Calculated properties

BaBiLi (space group Pnma) was studied in HSE06 hybrid DFT, where its calculated E<sub>g</sub> (direct) equals 0.91 eV.
NbO<sub>4</sub>Yb (space group C2/c) was studied in r2SCAN meta-GGA, where its mass per unit volume equals 7.67 g/cm^3, its energy above the convex hull of competing phases equals -96 meV/atom and its cohesive energy E<sub>c</sub> equals 6.57 eV per atom.
Within r2SCAN meta-GGA, Al<sub>2</sub>BaO<sub>4</sub> (space group I-4) is found to have a magnetic moment of 0.00 μB per atom.
Na3SnF5 (space group P2/m) was studied in r2SCAN meta-GGA, where its formation energy from the elements equals -2.60 eV per atom.
PbPt<sub>8</sub> (space group I4/mmm) was studied in DFT (PBE), where its G-modulus equals 41 GPa and its elastic modulus (E) equals 115 GPa.
Be<sub>4</sub>Co<sub>3</sub>Ni<sub>2</sub>P (space group Cmmm) was studied in r2SCAN meta-GGA, where its formation energy from the elements equals -0.38 eV per atom.
Within DFT (PBE), hP12-B<sub>2</sub>W is found to have a bulk modulus B<sub>0</sub> of 322 GPa. As measured, B2W (P63/mmc) has a bulk modulus of 349 GPa (powder, ultrasonic).
GeTe<sub>4</sub>Tl<sub>2</sub>Zn (space group I-42m) was studied in HSE06 hybrid DFT, where its calculated E<sub>g</sub> (direct) equals 0.72 eV.
Mn2FeGeO7(OH) (space group Pm) was studied in r2SCAN meta-GGA, where its mass per unit volume equals 5.27 g/cm^3 and its cohesive energy E<sub>c</sub> equals 4.85 eV per atom.
Within DFT (PBE), Al<sub>2</sub>CoCu<sub>3</sub>Ti<sub>2</sub> (space group Pn-3m) is found to have an energy above the convex hull of competing phases of 24 meV/atom.
COs<sub>3</sub>Ta (space group Pm-3m) was studied in r2SCAN meta-GGA, where its volume equals 13.3 Å³/atom.
MnNi<sub>6</sub>O<sub>7</sub> (space group C2/m) was studied in r2SCAN+U, where its formation energy from the elements equals -1.34 eV per atom.